DFT results

| Formula | Symmetry | Case | Theory | Remark | Result | experiment |
|---|---|---|---|---|---|---|
| Pt4Zn3Ga | I4/mmm | (100) surface, 10.0 Å film | HISS | doubtful: it includes the strain energy of another functional's geometry | surface energy 1.8 J/m2 | - |
| BaScSn | P4/nmm, tetragonal | - | HSE06 | doubtful: it includes the strain energy of another functional's geometry | formation enthalpy -0.6 eV per atom | - |
| La$_3$AlO$_6$ | Cmc2$_1$, orthorhombic | P$_\text{O}$ (site 3 of 4), 1 in 24 | PBEsol | - | calculated largest E$_g$ near the Fermi energy 2.272 eV; calculated HOMO-LUMO gap 0.545 eV | - |
| Ti$_{10}$Ge$_3$Si$_3$ | Amm2, orthorhombic | neutral Va$_\text{Ti}$ (next to 2 Ge, 3 Si and 10 Ti), 32-atom cell, from the pure elements | AM05 | doubtful: it includes the strain energy of another functional's geometry | formation energy 3.7 eV | - |
| Na$_2$PdH$_6$ | Fm$\bar{3}$m, cubic | (111)-oriented surface, 16.7 Å film | r²SCAN | - | surface energy 0.2 J/m2 | - |
| Heusler TiCo$_2$Al | - | - | HLE17 | doubtful: the average over energy may be far from the value at the Fermi level itself, and can even change the other way | spin polarization near E$_F$ 75.97 % | - |
| HgGa$_2$Po$_4$ | I$\bar{4}$2m, tetragonal | (101)-oriented surface, 11.0 Å film | HSE06 | - | electron affinity χ 4.1 eV | - |
| HfCoAl$_5$ | P4/mmm, tetragonal | neutral Va$_\text{Co}$, 28-atom cell, from the pure elements | PBEsol | - | formation energy 2.3 eV | - |
| Ru$_2$NiAg | Cmmm, orthorhombic | - | r²SCAN | - | unit-cell edge length a 5.134 angstrom; lattice parameter b 8.090 angstrom; c-axis length 2.635 angstrom | - |
| MgScAu$_2$Si$_2$ | P$\bar{6}$m2, hexagonal | neutral Au$_\text{Sc}$, 24-atom cell, from the pure elements | LDA | doubtful: it includes the strain energy of another functional's geometry | formation energy 3.3 eV | - |
| CsK2Li3Se3O12 | Imm2 | - | PBEsol | doubtful: the cell's symmetry or starting geometry may have kept it from a lower structure | formation enthalpy -1.4 eV per atom | - |
| ScAu$_8$Ga$_2$ | C2/m, monoclinic | (001)-oriented surface, 6.5 Å film | HISS | - | calculated E$_g$ 0.0 eV | - |
| orthorhombic strontium hafnium oxide | Pnma, orthorhombic | Mn$_\text{Hf}$, 1 in 8 | HSE06 | - | calculated largest E$_g$ near the Fermi energy 3.237 eV; calculated HOMO-LUMO gap 3.237 eV; total spin moment per cell 3 μ_B; maximum spin magnetic moment on a single atom 2.796 μ_B | SrHfO3 (Pnma): band gap 6.1 eV (film, spectroscopic ellipsometry) |
| Bi3Sb3S2Te7 | P1 | As substituting for Te (site 1 of 7), 1 in 14 | mBEEF | doubtful: it includes the strain energy of another functional's geometry | ΔE$_{sub}$ 1.0 eV | - |
| (110) monoclinic Tl2RuCl2Br4 surface | C2/m | 11.3 Å thick film | r²SCAN | - | electron affinity χ 5.9 eV | - |
| Ca$_2$SnBi$_4$ | I4/mmm, tetragonal | neutral Va$_\text{Bi}$, 28-atom cell, from the pure elements | r²SCAN+D3(BJ)+SOC | doubtful: it includes the strain energy of another functional's geometry | formation energy 0.8 eV | - |